Task: estimate the r²SCAN result for shandite-type Rh3Pb2Se2.
Answer: a-axis lattice constant 5.776 Å, lattice parameter c 14.63 Å, density ρ 10.39 g cm⁻³ and mean nearest-neighbour distance 2.568 Å
In the lab, it shows a = 5.724 Å (X-ray diffraction) and a density of 10.76 g/cm³ (calculated from X-ray cell).